Simulation summary

Calculations on TbCdAs (space group P-6m2) (on the lattice of TbInAs) with GGA-PBEsol yield a near-Fermi-level density of states (DOS, window half-width ≈ 0.2 eV) of 2.854 states/eV per atom, a mean Fermi velocity ⟨v<sub>F</sub>⟩ of 0.630 10⁵ m/s, a spin polarisation near the Fermi level of -90.58 % and a highest spin magnetic moment among all atomic sites of 5.647 μ_B. Calculations on NiCo2SiGe (space group P-6m2) (+1.5% biaxial strain in the (0001) plane) with DFT-LDA yield a near-Fermi-level density of states (DOS, window half-width ≈ 0.2 eV) of 0.990 states/eV per atom. Calculations on Ni<sub>2</sub>MnP (space group Fm-3m, no. 225) with GGA-PBEsol yield a near-Fermi-level density of states (DOS, window half-width ≈ 0.2 eV) of 0.603 states/eV per atom, a mean Fermi velocity ⟨v<sub>F</sub>⟩ of 3.902 10⁵ m/s, a spin polarisation near the Fermi level of 5.26 % and a highest spin magnetic moment among all atomic sites of 3.198 μ_B. With GGA-PBE, we obtain for Ca<sub>2</sub>SbNbO<sub>6</sub> (space group P4/mmm, no. 123) a near-Fermi-level density of states (DOS, window half-width ≈ 0.2 eV) of 0.284 states/eV per atom. Calculations on Ta<sub>4</sub>Ge<sub>3</sub>C (space group P-43m, no. 215) with GGA-PBE yield a near-Fermi-level density of states (DOS, window half-width ≈ 0.2 eV) of 0.532 states/eV per atom. Calculations on CsCl-type AgZn with GGA-PBEsol yield a near-Fermi-level density of states (DOS, window half-width ≈ 0.2 eV) of 0.240 states/eV per atom, a G<sub>VRH</sub> of 27.95 GPa, an E<sub>Hill</sub> of 77.60 GPa, an elastic tensor component C<sub>11</sub> of 123.7 GPa, an elastic tensor component C<sub>12</sub> of 111.8 GPa and an elastic tensor component C<sub>44</sub> of 67.39 GPa. As measured, it has a C11 of 101.9 GPa (ultrasonic pulse-echo data of Matsuo 1980) and a C44 of 54.8 GPa (ultrasonic pulse-echo data of Matsuo 1980). Calculations on MoTiN<sub>2</sub> (space group P-3m1, no. 164) (on the lattice of WMoN2) with GGA-PBEsol yield a near-Fermi-level density of states (DOS, window half-width ≈ 0.2 eV) of 0.250 states/eV per atom and a mean Fermi velocity ⟨v<sub>F</sub>⟩ of 3.675 10⁵ m/s. Calculations on MnSrSi<sub>2</sub> (space group I4/mmm, no. 139) (at 2 GPa) with SCAN (remark: doubtful) yield a near-Fermi-level density of states (DOS, window half-width ≈ 0.2 eV) of 0.578 states/eV per atom. Calculations on Sn<sub>4</sub>CuAu<sub>3</sub> (space group P2/m, no. 10) with PBE+D3 yield a near-Fermi-level density of states (DOS, window half-width ≈ 0.2 eV) of 0.340 states/eV per atom. Calculations on Co (space group Fd-3m, no. 227) with PBE+rVV10L yield a near-Fermi-level density of states (DOS, window half-width ≈ 0.2 eV) of 1.152 states/eV per atom, a spin polarisation near the Fermi level of -74.71 % and a highest spin magnetic moment among all atomic sites of 1.815 μ_B. As measured, Co (P63/mmc) has an ordered moment of 1.72 μB (for Co, 0 K, neutron diffraction). Calculations on NbVCB (space group R3m, no. 160) with BLYP (remark: doubtful: the average over energy may be far from the value at the Fermi level itself, and can even change the other way) yield a near-Fermi-level density of states (DOS, window half-width ≈ 0.2 eV) of 0.495 states/eV per atom. Calculations on PrB<sub>6</sub> (space group Pm-3m, no. 221) with GGA-PBEsol yield a near-Fermi-level density of states (DOS, window half-width ≈ 0.2 eV) of 1.311 states/eV per atom, a spin polarisation near the Fermi level of 90.82 % and a highest spin magnetic moment among all atomic sites of 2.019 μ_B. As measured, it has an ordered moment of 1.77 μB (for Pr, 1.74 K, neutron diffraction). With r²SCAN, we obtain for A15 AlV<sub>3</sub> a near-Fermi-level density of states (DOS, window half-width ≈ 0.2 eV) of 1.817 states/eV per atom. With GGA-PBE, we obtain for CdAu<sub>2</sub>Pt<sub>2</sub>Ge (space group P-6m2, no. 187) (at 1.5 GPa) a near-Fermi-level density of states (DOS, window half-width ≈ 0.2 eV) of 0.395 states/eV per atom. With SCAN, we obtain for GaInNAs (space group R3m, no. 160) a near-Fermi-level density of states (DOS, window half-width ≈ 0.2 eV) of 0.090 states/eV per atom. With r²SCAN, we obtain for Ca3ZrCAs2 (space group P-6m2) a near-Fermi-level density of states (DOS, window half-width ≈ 0.2 eV) of 0.304 states/eV per atom.